{"formula": "Ge₂PdPt₇", "sg": "Cm", "xc": "r2SCAN", "theoretical E_g [eV]": 0.00}
{"formula": "HfTaInAl", "sg": "P4mm", "xc": "HSE06", "theoretical E_g [eV]": 0.00}
{"formula": "In3Al2PSb4", "sg": "R3m", "xc": "optB86b-vdW", "theoretical E_g [eV]": 0.00}
{"formula": "beta-Ga2O3", "sg": "C2/m", "case": "-3% biaxial strain in the (001) plane", "expt.": "unstrained Ga2O3 (C2/m): band gap 4.85 eV (300 K)", "xc": "HSE06", "theoretical E_g [eV]": 4.35}
{"formula": "Ag₂Al₂SSe₃", "sg": "C2", "case": "uniaxial ε_[100] = +3.6%, ε_⊥ = 0", "xc": "LDA", "theoretical E_g [eV]": 1.07}
{"formula": "S₄SnZr", "sg": "P2/m", "xc": "LDA", "theoretical E_g [eV]": 0.00}
{"formula": "Sc2InN3", "sg": "I4/mmm", "case": "at 20 GPa", "xc": "revPBE0", "theoretical E_g [eV]": 2.23}
{"formula": "Mg₃S₄Sc", "sg": "Cmmm", "xc": "LDA", "theoretical E_g [eV]": 0.00}
{"formula": "F₃Li₃MoO₃", "sg": "R3", "case": "(0001) plane strained biaxially by +1%", "xc": "LDA", "theoretical E_g [eV]": 3.98}
{"formula": "β-MoO₄Zn", "case": "ε_[001] = +3%, uniaxial", "expt.": "MoO4Zn (P2/c): optical gap 3.17 eV (at an unstated temperature, by optical absorption, on a powder of microcrystals)", "xc": "r2SCAN+D3(BJ)-ATM", "theoretical E_g [eV]": 2.52}
{"formula": "AlCuNi", "sg": "Imma", "case": "using the TiCuAl cell parameters", "xc": "HSE06", "theoretical E_g [eV]": 0.00}
{"formula": "AsAu₂InS₄", "sg": "P1", "case": "using the InAu₂AsSe₄ cell parameters", "xc": "GW (G₀W₀@PBE)", "theoretical E_g [eV]": 1.98}
{"formula": "HgSnYb", "sg": "P6₃mc", "xc": "r2SCAN-L", "remark": "4f levels left out", "theoretical E_g [eV]": 0.00}
{"formula": "BaSrBi10", "sg": "C2/m", "case": "+6.75% shear strain between [010] and [100]", "xc": "HISS", "remark": "doubtful: it relaxed to a cell whose proportions differ from the given one's by over 8%", "theoretical E_g [eV]": 0.00}
{"formula": "Cd₃S₅SeZn₃", "sg": "P3m1", "xc": "PBE0", "theoretical E_g [eV]": 2.97}
{"formula": "CuKSe", "sg": "P6₃/mmc", "xc": "r2SCAN0", "theoretical E_g [eV]": 2.17}
{"formula": "N₂PbTiZr", "sg": "Cmcm", "case": "using the ZrTiPbO₂ cell parameters", "xc": "BEEF-vdW", "theoretical E_g [eV]": 0.00}
{"formula": "low-pressure BMg₃N₃", "case": "pressurized to 8 GPa", "xc": "SOGGA", "theoretical E_g [eV]": 1.29}
{"formula": "In2Ga2P3As", "sg": "R3m", "xc": "HSE06", "theoretical E_g [eV]": 1.04}
{"formula": "CsF₂K", "sg": "R3̄m", "case": "using the RbKF₂ cell parameters", "xc": "HSE06", "theoretical E_g [eV]": 8.02}
{"formula": "BN", "sg": "Fmm2", "case": "pressurized to 1.5 GPa", "expt.": "BN (phase not stated) at ambient pressure: band gap 6.0 eV (indirect)", "xc": "evGW0@r2SCAN", "theoretical E_g [eV]": 4.94}
{"formula": "Al₆Cu₂Pt₃Rh", "sg": "I4mm", "case": "+2% biaxial strain in (001), no Poisson relaxation", "xc": "HSE06", "theoretical E_g [eV]": 0.00}
{"formula": "VW₂", "sg": "P3̄m1", "xc": "HSE06", "theoretical E_g [eV]": 0.00}
{"formula": "BaSr2ZnSi2O8", "sg": "P-3m1", "xc": "r2SCAN", "theoretical E_g [eV]": 5.29}